Calculated properties

The (001) facet of rock-salt MgSe (film 16.3 angstroms in thickness) was studied in HSE06@PBE, where its theoretical minimum direct band gap equals 3.014 eV. In experiments on bulk MgSe (zinc blende, F-43m), the band gap is 4.05 eV (300 K). ordered Hg0.5Zn0.5S (space group R3m) was studied in HSE06@PBE, where its theoretical minimum direct band gap equals 1.275 eV. The (010) facet of PdSeS (space group P21/c) (film 5.8 angstroms in thickness) was studied in LAK, where its theoretical minimum direct band gap equals 0.928 eV. In the lab, bulk PdSeS (alloy, Pbca) shows a band gap of 0.65 eV. Within HSE06@PBE, the (010) facet of CdSb-type ZnSb (film 7.8 angstroms in thickness) is found to have a theoretical minimum direct band gap of 1.227 eV. Within PBEsol, the (11-20) facet of ordered Mg0.5Zn0.5O (space group P3m1) (film 6.6 angstroms in thickness) is found to have a theoretical minimum direct band gap of 2.159 eV. In the lab, Mg0.5Zn0.5O (alloy, P63mc) shows a band gap of 4.5 eV (film). Ge3Si (space group R3m) was studied in r²SCAN, where its theoretical minimum direct band gap equals 0.677 eV. Within PBE, the (010) facet of HfGeN2O (space group Cc) (film 9.3 angstroms in thickness) is found to have a theoretical minimum direct band gap of 1.589 eV. Within HSE06@PBE, the (100) surface of Pb2SSe (space group P4/nmm) (4.3 Å film) is found to have a theoretical minimum direct band gap of 2.378 eV. When bulk PbS0.5Se0.5 (alloy, Fm-3m) is measured, the band gap is 0.33 eV (300 K). Within HSE06, a (11-20) film of GaSb (about 8 Å thick, with As for the outermost Sb) is found to have a theoretical minimum direct band gap of 2.012 eV. Within PBEsol, the (001) facet of NaAsF6 (space group Fm-3m) (film 12.1 angstroms in thickness) is found to have a theoretical minimum direct band gap of 5.100 eV. Within rev-vdW-DF2, a sheet of ordered GaTe0.5Se0.5 (space group R3m) (2 ML) is found to have a theoretical minimum direct band gap of 0.803 eV. In the lab, GaTe0.5Se0.5 (alloy, monoclinic, C2/m) shows a band gap of 1.8 eV (nanostructure, photoluminescence). The (010) facet of GeSi2N4 (space group P21/m) (film 5.9 angstroms in thickness) was studied in PBE, where its theoretical minimum direct band gap equals 1.659 eV. The (100) surface of TiSiO4 (space group Cmmm) (9.4 Å film) was studied in PBEsol+U, where its theoretical minimum direct band gap equals 1.130 eV. ordered Si0.5Sn0.5 (space group P-6m2) was studied in HSE06 (remark: doubtful: differences from other cells or methods may come from unequal k-meshes, smearings or other settings), where its theoretical minimum direct band gap equals 0.566 eV. The (11-20) facet of SnPbSSe (space group R3m) (film 4.2 angstroms in thickness) was studied in HSE06@PBE, where its theoretical minimum direct band gap equals 2.017 eV. SnPb2SeTe2 (space group P-3m1) was studied in LDA (remark: doubtful: the gap is so narrow that the bands may be crossed or inverted), where its theoretical minimum direct band gap equals 0.151 eV. Within HSE06@PBE, the (001) surface of SnGeO4 (space group I41/a) (5.4 Å film) is found to have a theoretical minimum direct band gap of 3.166 eV. The (11-20) facet of AlGaInAs3 (space group P3m1) (film 8.3 angstroms in thickness) was studied in HSE06, where its theoretical minimum direct band gap equals 1.878 eV. The (100) facet of PbGeSSe (space group Pmn21) (film 8.0 angstroms in thickness) was studied in HSE06@PBE, where its theoretical minimum direct band gap equals 1.384 eV. The (110) facet of CsCl-type CsH (film 16.3 angstroms in thickness) was studied in r²SCAN, where its theoretical minimum direct band gap equals 3.228 eV. Experimentally, CsH (Fm-3m) has a band gap of 4.4 eV (at zero pressure). The (11-20) facet of AlGa2NP2 (space group P3m1) (film 7.3 angstroms in thickness) was studied in PBE+D3(BJ), where its theoretical minimum direct band gap equals 1.428 eV. Within PBE, Te-I is found to have a theoretical minimum direct band gap of 0.204 eV. Experimentally, Te (P3121) has a band gap of 0.33 eV. Within LDA, a sheet of ordered In0.75Ga0.25Se0.75S0.25 (space group Cm) (number of layers: 1) is found to have a theoretical minimum direct band gap of 1.669 eV. The (11-20) facet of ordered AlP0.5As0.5 (space group R3m) (film 9.9 angstroms in thickness) was studied in HSE06, where its theoretical minimum direct band gap equals 1.924 eV. The (0001) facet of lonsdaleite (C) (space group P63/mmc) (H-terminated 8.3 Å slab) was studied in SCC-DFTB+LJ (tight binding), where its theoretical minimum direct band gap equals 7.424 eV. Experiment gives bulk C (diamond, Fd-3m) a smallest direct gap of 7.0 eV (approximate, optical spectrum threshold). Within LDA, a sheet of 2H epsilon-GaSe (3 ML) is found to have a theoretical minimum direct band gap of 1.065 eV. In the lab, bulk GaSe (ε, P-6m2) shows a smallest direct gap of 2.03 eV (single crystal, 300 K, from excitonic lineshape fit to absorption edge, E perpendicular to c, optical absorption). The (110) surface of rock-salt CsCl (space group Fm-3m) (9.7 Å film) was studied in HSE06, where its theoretical minimum direct band gap equals 5.433 eV. In experiments on bulk CsCl (CsCl type, Pm-3m), the band gap is 8.3 eV (mostly low-temperature values). Within r2SCAN0, a sheet of WZnO4 (space group C2/c) (3 ML) is found to have a theoretical minimum direct band gap of 5.871 eV. Within HSEsol, the (001) facet of SnOS (space group P213) (film 5.7 angstroms in thickness) is found to have a theoretical minimum direct band gap of 1.415 eV. The (001) facet of rock-salt LiCl (space group Fm-3m) (film 12.9 angstroms in thickness) was studied in PBEsol, where its theoretical minimum direct band gap equals 5.962 eV. As measured, bulk LiCl (Fm-3m) has a band gap of 9.4 eV. A sheet of Mo2Ta2O11 (space group R-3m) (number of layers: 1) was studied in HSE06@PBE, where its theoretical minimum direct band gap equals 4.476 eV. Within HSEsol, the (100) surface of HfO2 (space group P42/nmc) (9.0 Å film) is found to have a theoretical minimum direct band gap of 4.702 eV. Experiment gives bulk HfO2 (phase not stated) a smallest direct gap of 5.9 eV.